How well do first-principles methods describe boron subarsenide (B6As)?

Thermal expansion at 300 K: calculated: r²SCAN 3.2 10⁻⁶/K; r2SCAN+rVV10, quasi-harmonic to first order 3.2 10⁻⁶/K; r2SCAN+rVV10 3.2 10⁻⁶/K; r2SCAN, quasi-harmonic to first order 3.2 10⁻⁶/K | experiment: 5.1 10⁻⁶/K (298 to 1280 K, synchrotron X-ray powder diffraction)
Lattice constant a: calculated: GGA-PBEsol 6.131 Å; GGA-PBE 6.154 Å; r²SCAN 6.136 Å | experiment: 6.142 Å (hexagonal); 6.16 Å (rhombohedral); 6.135 Å (rhombohedral, alpha-boron related, hexagonal setting, powder X-ray diffraction)
Lattice thermal conductivity at 300 K: calculated: PET-OMat-S (machine-learned potential) 108.9 W/(m K); Boltzmann equation in PET-MAD, on a structure that the potential relaxed and DFT didn't, by the Boltzmann equation in a learned potential 113.9 W/(m K); PET-OMAD-S (machine-learned potential) 86.97 W/(m K); r²SCAN 138.3 W/(m K); Boltzmann equation in the hybrid HSE06, by the Boltzmann equation in HSE06 152.8 W/(m K); PET-OMat-S+D3(BJ) (machine-learned potential) 119.5 W/(m K); Boltzmann equation in the hybrid HSE06 152.9 W/(m K); GGA-PBEsol 132.1 W/(m K); Boltzmann equation in r2SCAN 139.2 W/(m K) | experiment: 1.2 W/(cm K), or 120 W/(m K) (thermal conductivity, single crystal, 298 K)